Computed values

DFT-r2SCAN run on MgGePAs [I212121] finished: density = 3.613 g cm⁻³, mean NN distance = 2.418 Å, a = 5.819 Å, unit-cell parameter b = 5.899 Å, unit-cell parameter c = 10.86 Å, mean Ge-site bond distance (CN = 4) = 2.385 Å
DFT-PBEsol run on Pd3RhCo6 [Amm2] finished: density = 10.62 g cm⁻³, mean NN distance = 2.483 Å, a = 3.710 Å, unit-cell parameter b = 3.709 Å, unit-cell parameter c = 17.63 Å, mean Rh–neighbor distance (12 nearest neighbors) = 2.655 Å
DFT-PBEsol run on CaAs2O6 [P-31m] finished: density = 4.544 g cm⁻³, mean NN distance = 1.909 Å, a = 4.870 Å, unit-cell parameter c = 5.086 Å, mean Ca-site bond distance (CN = 6) = 2.369 Å; vs measured: a = 4.82, c = 5.07 Å
DFT-r2SCAN run on CaZnAl [Imma] finished: density = 3.624 g cm⁻³, mean NN distance = 2.929 Å, a = 5.559 Å, unit-cell parameter b = 5.594 Å, unit-cell parameter c = 7.804 Å, mean Ca-site bond distance (CN = 16) = 3.294 Å
r²SCAN+rVV10 run on Sn3MoS6Se2 [P3m1] finished: density = 4.894 g cm⁻³, mean NN distance = 2.553 Å, a = 3.604 Å, unit-cell parameter c = 24.20 Å, mean Mo-site bond distance (CN = 6) = 2.535 Å
DFT-HSE06 run on Ag2Al2S3O [Pc] finished: density = 4.030 g cm⁻³, mean NN distance = 2.129 Å, a = 6.132 Å, unit-cell parameter b = 6.527 Å, unit-cell parameter c = 9.635 Å, β (conventional cell) = 125.3 deg
DFT-r2SCAN run on alpha-Ga2O3 finished: density = 6.457 g cm⁻³, mean NN distance = 1.925 Å, a = 4.985 Å, unit-cell parameter c = 13.44 Å, shortest Ga–X distance (X any atom) = 1.925 Å; vs measured: density 6.46 g/cm³ (α), a = 4.981, c = 13.433 Å (295 K, powder X-ray diffraction)
DFT-PBEsol run on Ge2Si [P-62m] finished: density = 5.484 g cm⁻³, mean NN distance = 2.681 Å, a = 7.104 Å, unit-cell parameter c = 3.603 Å, mean first-shell distance at the Ge site = 2.864 Å